Simulation summary

formula & symmetry & system & theory & remark & result & measured \\
\hline
Rb$_2$PtSe$_2$ & Immm, No. 71 & on the lattice of Rb2PtS2 & DFT (r2SCAN) & without LO-TO splitting & highest zone-center phonon 239 cm-1 & - \\
ditantalum silicide & P$\bar{3}$m1, No. 164 & -3% biaxial strain in the (10-10) plane & HISS & - & lowest optical phonon at the zone centre (negative if imaginary) 131.1 cm⁻¹ & - \\
SnSbO$_2$I & I4mm, No. 107 & - & DFT (r2SCAN) & - & hole mass (harmonic mean over directions) 0.876 m_e & - \\
K2Mg2Si2O7 & P-31m & - & DFT-PBEsol & - & formation energy -2.65 eV/atom & - \\
CoPdNi4 & P3m1 & +1.2% uniaxial strain along [11-20] & DFT (r2SCAN) & - & computed band gap 0.00 eV & - \\
ordered Mg$_{0.5}$Zn$_{0.5}$SiAs$_2$ & Pc, No. 7 & - & DFT-PBEsol & - & bulk modulus 68 GPa & - \\
Rb3AuC4N4 & R3c & - & r2SCAN0 & - & computed smallest direct gap 6.561 eV & - \\
ordered Sr$_{0.5}$Ca$_{0.5}$ & R$\bar{3}$m, No. 166 & - & r2SCAN+D3(BJ) & - & computed band gap 0.00 eV & - \\
NiZnGa & P4$_2$/mmc, No. 131 & - & hybrid DFT (HSE06) & - & volume 15.0 Å³/atom & - \\
ZrRuIrSi$_2$ & I$\bar{4}$m2, No. 119 & on the lattice of ZrRuCoSi2 & DFT (LDA) & - & density of states within about 0.2 eV of the Fermi level 0.465 states/eV per atom & - \\
niobium disulfide & R$\bar{3}$m, No. 166 & - & GFN1-xTB (tight binding) & - & lowest optical phonon at the zone centre (negative if imaginary) 155.8 cm⁻¹ & - \\
MgCN2 & R-3m & -1% biaxial strain in the (0001) plane & DFT (r2SCAN) & - & lowest optical phonon at the zone centre (negative if imaginary) 265.6 cm⁻¹; mean electronic relative permittivity 3.220; long-wavelength refractive index (mean over directions) 1.794; birefringence (extraordinary less ordinary index) 0.507 & - \\
stibnite antimony trisulfide & Pnma, No. 62 & - & r2SCAN+D3(BJ) & without LO-TO splitting & highest zone-center phonon 345 cm-1 & - \\
CdZn$_3$Hg$_2$S$_5$Se & Cm, No. 8 & +3.6% biaxial strain in the (001) plane & DFT (LDA) & - & volume 22.8 Å³/atom & - \\
Pd$_2$Tl$_3$ & P$\bar{3}$m1, No. 164 & - & DFT-PBEsol & - & density of states within about 0.2 eV of the Fermi level 0.286 states/eV per atom; shear modulus (Hill average) 24.33 GPa; Young's modulus (Hill average) 66.50 GPa; elastic constant C11 105.5 GPa; elastic constant C12 67.30 GPa; elastic constant C13 63.84 GPa & - \\
In$_2$SnSe & I$\bar{4}$2d, No. 122 & - & DFT-PBEsol & - & formation energy -0.17 eV/atom & - \\
ordered Mg$_{0.25}$Cd$_{0.5}$Hg$_{0.25}$S & Pm, No. 6 & +1.2% uniaxial strain along [001] & DFT (r2SCAN) & - & computed band gap 1.48 eV & - \\
CaAgSb & F$\bar{4}$3m, No. 216 & - & vdW-DF-cx & - & volume 25.5 Å³/atom & CaAgSb (Pnma): volume 24.75 Å³/atom (diffraction) \\
ordered Mn$_3$In$_{0.5}$Ga$_{0.5}$C & Fm$\bar{3}$m, No. 225 & +2% uniaxial strain along [001], other dimensions held & HISS & - & computed band gap 0.00 eV & - \\
LaBi$_2$O$_4$Br & P4/mmm, No. 123 & +1.6% uniaxial strain along [100], other dimensions held & DFT-PBEsol & - & energy relative to the unstrained cell 2.215 meV/atom; uniaxial stress, positive in tension 2.435 GPa & - \\
Sr2ZnCd3Sn2Si2 & C2 & - & hybrid DFT (HSE06) & - & volume 24.7 Å³/atom & - \\
thorium nitride fluoride & R$\bar{3}$m, No. 166 & +0.75% biaxial strain in the (0001) plane & DFT (r2SCAN) & - & volume 15.8 Å³/atom & - \\
CrRe3Fe2Al2 & Fmmm & - & DFT-PBEsol & - & elastic Debye temperature 434.9 K & - \\
calcium metatantalate & P4/mmm, No. 123 & - & HSEsol & - & computed smallest direct gap 4.112 eV & - \\
CuAl$_3$As$_2$Te$_2$ & P$\bar{4}$m2, No. 115 & on the lattice of CuGa3As2Te2 & r2SCANh & - & computed smallest direct gap 1.698 eV & - \\
Zr$_2$AuB$_2$ & Cmmm, No. 65 & - & HISS & - & density of states within about 0.2 eV of the Fermi level 0.394 states/eV per atom & - \\
NiPtF$_6$ & R$\bar{3}$, No. 148 & - & AM05 & - & largest spin moment on one atom 1.584 μB & - \\
zinc-blende BeS & F-43m & at 4.5 GPa & DFT (r2SCAN) & without LO-TO splitting & highest zone-center phonon 600 cm-1 & - \\
Hf$_2$ZrNbN$_4$ & P$\bar{6}$m2, No. 187 & - & DFT (r2SCAN) & - & formation energy -1.70 eV/atom & - \\
boron monoselenide & P6$_3$mc, No. 186 & - & hybrid DFT (HSE06) & doubtful: it includes the strain energy of another functional's geometry & formation energy 0.77 eV/atom & - \\
FrCs$_3$Cl$_4$ & Cmmm, No. 65 & - & DFT-PBEsol & - & electron effective mass 0.39 m_e & - \\
AgTlTe & Pnma, No. 62 & - & hybrid DFT (HSE06) & - & longest distance from Te to its first shell of neighbours 3.108 Å & - \\